1. rock-salt calcium sulfide: DFT (PBE) average high-frequency dielectric constant 4.991, long-wavelength index of refraction (isotropic average) 2.234, optical birefringence (extraordinary minus ordinary) 0.000
2. diamond (carbon): PBEsol+D3(BJ) average high-frequency dielectric constant 5.828, long-wavelength index of refraction (isotropic average) 2.414, optical birefringence (extraordinary minus ordinary) 0.000; vs expt.: electronic permittivity 5.76 (diamond, square of refractive index), refractive index 2.42 (diamond, visible light); C (graphite, P63/mmc): size of the birefringence 0.5 (single crystal)
3. titanium carbide (TiC) [P6<sub>3</sub>mc]: r2SCAN meta-GGA (remark: doubtful) average high-frequency dielectric constant 31.52, long-wavelength index of refraction (isotropic average) 5.614
4. AlB<sub>2</sub>N<sub>3</sub> [P3m1]: r2SCAN meta-GGA average high-frequency dielectric constant 4.639, long-wavelength index of refraction (isotropic average) 2.154, optical birefringence (extraordinary minus ordinary) 0.025
5. spinel zirconium(IV) nitride: DFT (PBE) (remark: doubtful) average high-frequency dielectric constant 10.45, long-wavelength index of refraction (isotropic average) 3.232; vs expt.: Zr3N4 (phase not stated): refractive index 3.2
6. YScSi<sub>2</sub>O<sub>7</sub> [C2], +3.6% biaxial strain in the (001) plane: r2SCAN+D3(BJ)-ATM average high-frequency dielectric constant 3.231, long-wavelength index of refraction (isotropic average) 1.798
7. H2CdO2 [P-3m1], -1% uniaxial strain along [0001]: DFT-LDA average high-frequency dielectric constant 3.730, long-wavelength index of refraction (isotropic average) 1.931, optical birefringence (extraordinary minus ordinary) -0.231, lowest optical-branch frequency at the BZ center (negative for an imaginary mode) 256.0 cm-1; vs expt.: unstrained H2CdO2 (P-3m1): refractive index 1.7 (at 589 nm, along c)
8. wurtzite GaP [P63mc], +1% uniaxial strain along [1-100]: DFT (PBEsol) (remark: doubtful) average high-frequency dielectric constant 10.40, long-wavelength index of refraction (isotropic average) 3.226; vs expt.: unstrained GaP (F-43m): electronic permittivity 9.1 (300 K); unstrained GaP (zinc blende, F-43m): refractive index 3.452 (at 545 nm)
9. InAlN2 [P3m1], +1% biaxial strain in the (0001) plane, other dimensions held: DFT (PBEsol) (remark: doubtful) average high-frequency dielectric constant 6.449
10. MgZn3O4 [P3m1], -1% biaxial strain in the (0001) plane: DFT (PBE) (remark: doubtful) average high-frequency dielectric constant 4.413
11. MgZnO<sub>2</sub> [R-3m], +2% uniaxial strain along [0001], other dimensions held: DFT-LDA average high-frequency dielectric constant 4.215, long-wavelength index of refraction (isotropic average) 2.053, optical birefringence (extraordinary minus ordinary) -0.027
12. 2H-silicon carbide, +3% biaxial strain in the (0001) plane: PBE+D3(BJ) average high-frequency dielectric constant 7.231; vs expt.: unstrained SiC (P63mc): electronic permittivity 6.84 (along c, long-wavelength limit of Cauchy fit to measured indices)
13. cesium chloride (CsCl) [P6<sub>3</sub>/mmc]: PBE+D4 average high-frequency dielectric constant 2.141; vs expt.: CsCl (Pm-3m): electronic permittivity 2.62
14. vacancy-ordered double perovskite rubidium hexachlorostannate [Fm-3m], +3% uniaxial strain along [110]: DFT (PBEsol) average high-frequency dielectric constant 2.929, long-wavelength index of refraction (isotropic average) 1.711; vs expt.: unstrained Rb2SnCl6 (Fm-3m): refractive index 1.658 (at 589 nm)
15. tetragonal barium titanate, +0.75% biaxial strain in the (001) plane: DFT-LDA average high-frequency dielectric constant 6.387, long-wavelength index of refraction (isotropic average) 2.527, optical birefringence (extraordinary minus ordinary) -0.106; vs expt.: unstrained BaTiO3 (P4mm): electronic permittivity 5.8 (square of refractive index), refractive index 2.365 (at 546 nm); unstrained BaTiO3 (tetragonal, P4mm): size of the birefringence 0.055 (single crystal, at 589 nm, 298 K, optically negative, nc < na)
16. CdBe2N2 [P-3m1]: DFT-LDA average high-frequency dielectric constant 7.519, long-wavelength index of refraction (isotropic average) 2.742